Simulation summary

When Li₂CaPo₂ (P-3m1) is calculated with GGA-PBE, the magnetic moment is 0.00 μB per atom. When MgBe₂B₂N₄ (P4/m) is calculated with GGA-PBE, the formation energy is -0.81 eV per atom. We ran r2SCAN+U on GdCdAlTiO6 (Pc) and found that its formation energy is -3.10 eV per atom. When Sb2Po3 (R-3m) is calculated with r2SCAN+D4, the exfoliation energy is 22.5 meV/Å². We ran r²SCAN on LuPa₂Sc₂Pt₅ (Cmcm) and found that its volume is 20.6 Å³ per atom. When Cr3O8 (P21/c) is calculated with r2SCAN+U, the formation energy is -1.65 eV per atom. Experimentally, Ag2Te (P21/c) has a density of 8.318 g/cm³ (artificial material, specific gravity) and a cohesive energy of 2.82 eV per atom (heats of formation). We ran r2SCAN+rVV10 on Ag2Te (P212121) (no spin) and found that its density is 8.36 g/cm³ and its cohesive energy is 3.02 eV/atom. We ran r2SCAN+rVV10 on NaTlCl2 (R-3m) and found that its volume is 26.4 Å³ per atom. Experiment gives FeSe2 (Pnnm) a bulk modulus of 114.1 GPa (marcasite-type orthorhombic, single crystal, 300 K, single-crystal X-ray microdiffraction in diamond anvil cell). When marcasite-type FeSe2 (Pnnm) is calculated with r²SCAN, the bulk modulus is 125 GPa. We ran GGA-PBE on TaW₄SiB₂ (C2/m) (no spin) and found that its density is 15.39 g/cm³, its cohesive energy is 7.73 eV/atom and its states at Fermi level is 0.49 per eV per atom. We ran GGA-PBE on AlCrSe₃ (Pnma) and found that its formation energy is -0.71 eV per atom. In the lab, PtAl (P213) shows a formation enthalpy of -1.04 eV/atom (298 K). When B2 PtAl (Pm-3m) is calculated with r²SCAN, the formation energy is -0.98 eV per atom. We ran r²SCAN on Li₃V₄N₈ (P-4) and found that its volume is 12.3 Å³ per atom. When Zn₂NF (I4₁/amd) is calculated with r²SCAN, the formation energy is -0.94 eV per atom. We ran r2SCAN+rVV10 on BaReO₃Cl₃ (P2₁) and found that its volume is 21.8 Å³ per atom. We ran r²SCAN on Re₃Ru₂Be (P-62m) and found that its density is 15.73 g/cm³, its cohesive energy is 6.49 eV/atom and its states at Fermi level is 0.473 per eV per atom. When chalcopyrite-type CuPN₂ is calculated with HSE06, on the structure from r2SCAN, the electronic permittivity in HSE06 is 5.44. When AgCoF6 (P-1) is calculated with r2SCAN+U, the largest atomic moment is 3.03 μB, the magnetisation is 0.23 T and the lead of parallel spins over the best other order is 35 meV per magnetic atom. We ran r2SCAN+rVV10 on Nb₂CCl₂ (R-3m) and found that its density is 5.32 g/cm³, its energy above competing phases is -19 meV/atom, its cohesive energy is 6.03 eV/atom and its states at Fermi level is 0.34 per eV per atom. When Ca₂FeO₃ (P-3m1) is calculated with r2SCAN+U (remark: the magnetic order is undecided), the magnetic moment is 0.67 μB per atom. When Ca4PbO5 (P21/m) (no spin) is calculated with r2SCAN+rVV10, the volume is 14.4 Å³ per atom. When Rb₂IrTe₂ (Immm) is calculated with r²SCAN (remark: the magnetic order is undecided), the magnetic moment is 0.18 μB per atom. We ran r2SCAN+rVV10 on NaCuS (P4/nmm) and found that its density is 4.03 g/cm³, its energy above competing phases is 41 meV/atom and its cohesive energy is 3.54 eV/atom. When Mn₂Fe₆C (Fm-3m) is calculated with r²SCAN, the formation energy is 0.17 eV per atom. We ran DD-r2SCANH on LiBF4 (Cmcm) and found that its excess of the least direct gap over the band gap by DD-r2SCANH is 0.05 eV. When FrTlSnBr6 (F-43m) is calculated with HSEsol, the formation energy is -1.08 eV per atom. When Mn₂Co₄BeSi (P4/mmm) is calculated with GGA-PBE, the density is 7.48 g/cm³, the energy above competing phases is 11 meV/atom, the cohesive energy is 4.81 eV/atom and the states at Fermi level is 0.43 per eV per atom. We ran r²SCAN on perovskite-type CdVO₃ (remark: the magnetic order is undecided) and found that its magnetic moment is 0.20 μB per atom. When LiSrNiF₆ (Cc) is calculated with r2SCAN+U (remark: the magnetic order is undecided), the largest atomic moment is 0.90 μB, the magnetisation is 0.10 T and the lead of parallel spins over the best other order is 0.0 meV per magnetic atom. We ran r²SCAN on DyFeGe₂ (P2₁/m) and found that its formation energy is -0.48 eV per atom. We ran r2SCAN+rVV10 on NaLaS₂ (R-3m) and found that its density is 3.67 g/cm³ and its cohesive energy is 4.99 eV/atom. We ran r²SCAN on LaNi₂Al₃ (Cmcm) and found that its density is 5.55 g/cm³, its energy above competing phases is -22 meV/atom, its cohesive energy is 4.66 eV/atom and its states at Fermi level is 0.43 per eV per atom.